First-principles data

Crystal	Symmetry	Case	Method	Remark	Result	experiment
Zr2Pt2Ga	C2/c	(100) surface, 17.7 Å film	PBEsol	-	DOS within ~0.2 eV of E_F 0.785 states/eV per atom	-
In4NAs3	Amm2	neutral In vacancy (next to 2 N), 32-atom cell, from the pure elements	SOGGA	doubtful: it includes the strain energy of another functional's geometry	defect formation energy 2.27 eV	-
HfY2N3	P-3m1, no. 164	Sn_Hf center, 1-in-4 replacement	HSE06	-	substitutional energy 6.06 eV	-
(100)-oriented Zn2CdMgO4 surface	I-4m2, no. 119	film 11.1 angstroms in thickness	HSE06	-	electron affinity (EA) 3.19 eV	-
AlGa5N4P2	P3, no. 143	neutral Va_P center (next to 1 Al and 3 Ga), supercell size: 36 atoms, reference: pure elements	MACE-MPA-0 (machine-learned potential)	-	defect formation energy 1.71 eV	-
Sc3YMg3	P63/m, no. 176	-	HSE06	doubtful: it includes the strain energy of another functional's geometry	ΔH_f 0.00 eV atom⁻¹	-
W5Nb4Ta	P4/mmm, no. 123	neutral Va_W center (site 2 of 3), 40-atom simulation cell	r2SCAN	-	average outward movement of the atoms coordinating the defect site -0.032 angstrom; maximum host-atom displacement 0.035 angstrom	-
HgC4N2H4Br2	C2/m, no. 12	neutral C_N center, supercell size: 26 atoms, reference: pure elements	LDA	doubtful: it includes the strain energy of another functional's geometry	defect formation energy 2.37 eV	-
SrCaSi	F-43m	(110) surface, 5.2 Å film	HSE06	-	electron affinity (EA) 2.31 eV	-
(100)-oriented In2Co surface	Fddd, no. 70	film 3.9 angstroms in thickness	PBEsol	-	DOS within ~0.2 eV of E_F 0.982 states/eV per atom; largest local spin magnetic moment μ_spin 1.250 Bohr magnetons	-
SnGeSi10	Pmm2	P substituting for Si (site 8 of 10), 1 in 20	PBEsol	-	substitutional energy 0.04 eV	-
(11-20)-oriented ZnMn2C surface	R-3m, no. 166	film 8.4 angstroms in thickness	r2SCAN	doubtful	specific surface energy 2.02 J/m2	-
In8CuAgNi2	P422, no. 89	-	PBEsol	-	ΔH_f -0.09 eV atom⁻¹	-
SnGe	P63/mmc	-	OFR2	-	DOS within ~0.4 eV of E_F 0.059 states/eV per atom	-
LiLa2FeO6	R-3	S substituting for O, 8.33% S	PBEsol	not the ground state	total spin magnetic moment of the cell 6 Bohr magnetons; largest local spin magnetic moment μ_spin 2.200 Bohr magnetons	-
BiSb3Te6	P21/m	-	MS0	-	calculated electronic band gap 0.25 eV	BiSb3Te6 (alloy, R-3m): band gap = 0.17 eV (FTIR absorption edge)
(010)-oriented BiSrF5 surface	C2/c, no. 15	film 8.0 angstroms in thickness	HSE06	-	calculated minimum direct energy gap 5.929 eV	-
Sn6Au2NiPd6	P3m1, no. 156	Ga_Sn center (site 4 of 6), 1-in-18 replacement	TM	-	DOS within ~0.4 eV of E_F 0.409 states/eV per atom	-
(001)-oriented Mo2TaTi surface	Cmcm, no. 63	film 9.0 angstroms in thickness	WC	-	DOS within ~0.2 eV of E_F 1.009 states/eV per atom	-
ditantalum silicide	I4/mcm, no. 140	Au_Si center, 1-in-8 replacement	r2SCAN	-	substitutional energy 2.09 eV	-
(110)-oriented lithium gallate surface	I-42d, no. 122	film 6.3 angstroms in thickness	r²SCAN+D3(BJ)-ATM	-	valence band maximum below the vacuum level 6.54 eV	-
(100)-oriented PdHf2Si2 surface	C2/m, no. 12	film 17.9 angstroms in thickness	PBEsol	-	DOS within ~0.2 eV of E_F 0.450 states/eV per atom	-
Ga4InP2Sb3	R3m, no. 160	neutral P_i center, 30-atom simulation cell	HSE06	-	DOS within ~0.4 eV of E_F 0.102 states/eV per atom	-
(100)-oriented Cu3Ni2Y2 surface	C2/m, no. 12	film 13.2 angstroms in thickness	BEEF-vdW	doubtful: it includes the strain energy of another functional's geometry	specific surface energy 1.10 J/m2	-
WOF3	-	vanadium incorporated on the W sublattice in a sheet, 1-in-4 replacement	r2SCAN	-	unit-cell parameter a 5.478 angstrom; b lattice parameter 5.499 angstrom; vertical height h between the lowest and highest atoms 3.639 angstrom; doped-site bond distance d_avg, averaged over the 6 nearest neighbours 1.907 angstrom; relative variation of the area per atom -1.315 %	-
ZnCu2Sc2	P4/mbm, no. 127	In_Zn center, 1-in-6 replacement	r2SCAN	-	unit-cell parameter a 7.074 angstrom; c 3.409 angstrom; doped-site bond distance d_avg, averaged over the 14 nearest neighbours 3.107 angstrom; relative change in mean atomic volume 1.161 %	-
TlLiCs2Cl6	Fm-3m, no. 225	-	r2SCAN	-	unit-cell parameter a 10.42 angstrom	-
SnWNbS6	-	P_S center (next to 2 Nb and 1 W) in a sheet, 1-in-30 replacement	mBEEF	-	DOS within ~0.4 eV of E_F 0.269 states/eV per atom	-
Sn2Ga2Au5	P-1, no. 2	-	optPBE-vdW	-	DOS within ~0.4 eV of E_F 0.363 states/eV per atom	-
AlAgMg2S4	I-42m, no. 121	-	r²SCAN+rVV10	-	ΔH_f -1.33 eV atom⁻¹	-
Rb2Cs2OBr2	I4/mmm, no. 139	neutral Cu_i center, 35-atom simulation cell	r²SCAN+D3(BJ)-ATM	-	calculated largest gap near E_F 1.357 eV; calculated energy separation between the highest filled and lowest empty states 0.000 eV	-
BaAg2GeS4	I222	(010) surface, 10.3 Å film	PBEsol+D3(BJ)	-	calculated electronic band gap 1.21 eV	bulk BaAg2GeS4 (tetragonal, I-42m): band gap = 2.12 eV